Calculated properties

* Mg2CdZnO4 (R-3m): SevenNet-0 (machine-learned potential) bulk modulus B 154 GPa
* AlTaO4 (C2/m): PBEsol bulk modulus B 193 GPa
* Co2PtAl (Pmmm): PBEsol bulk modulus B 212 GPa
* SnPbSi4Ge6 (P1): GFN1-xTB (tight binding) bulk modulus B 70 GPa
* Ga4AlAs5 (Imm2): PET-OMAD-S (machine-learned potential) bulk modulus B 64 GPa
* Hg4SeTe3 (Cm): Stillinger-Weber (force field) bulk modulus B 44 GPa
* HfZr2CN2 (Immm): SevenNet-l3i5 (machine-learned potential) bulk modulus B 231 GPa
* Bi4Se5S (Pm): PBE+D3(BJ) bulk modulus B 38 GPa
* SnPtS2Se2 (Pm): MACE-MPA-0+D3(BJ) (machine-learned potential) bulk modulus B 44 GPa
* MnCo3 (Pm-3m): PET-OMat-S (machine-learned potential) bulk modulus B 112 GPa
* In2S3 (R-3c): PBE bulk modulus B 71 GPa [experimental value: In2S3 (I41/amd): bulk modulus = 57 GPa (powder, 300 K, synchrotron X-ray diffraction in a diamond anvil cell)]
* Ba2SrZr2SnO9 (P3m1): rigid-ion Morse (force field) bulk modulus B 170 GPa
* AgInSe2 (P4/nmm): PET-OMat-S (machine-learned potential) bulk modulus B 55 GPa [experimental value: AgInSe2 (chalcopyrite, I-42d): bulk modulus = 42 GPa]
* In2Al2S3Se (Pm): PBEsol bulk modulus B 32 GPa
* SnSi4Ge5 (I-4): LDA bulk modulus B 79 GPa
* GaAs: PET-OMat-S+D3(BJ) (machine-learned potential) bulk modulus B 66 GPa [experimental value: bulk modulus = 75 GPa (cubic)]
* InGaSe2 (Pmn21): PBEsol bulk modulus B 35 GPa
* Cs2NbSbO6 (Fm-3m): r2SCAN bulk modulus B 166 GPa
* Si9Ge3N16 (P1): GFN1-xTB (tight binding) bulk modulus B 166 GPa
* Ta2AsP (Imm2): PBE bulk modulus B 191 GPa
* MgZnGeO4 (Imma): MACE-MPA-0 (machine-learned potential) bulk modulus B 145 GPa
* SrAgCoAs2 (P4/nmm): PBE bulk modulus B 79 GPa
* Mg10AlIn3 (Cm): PET-MAD-S 1.6 (machine-learned potential) bulk modulus B 43 GPa
* HfZrTiN3 (Imm2): PET-MAD-S 1.6 (machine-learned potential) bulk modulus B 224 GPa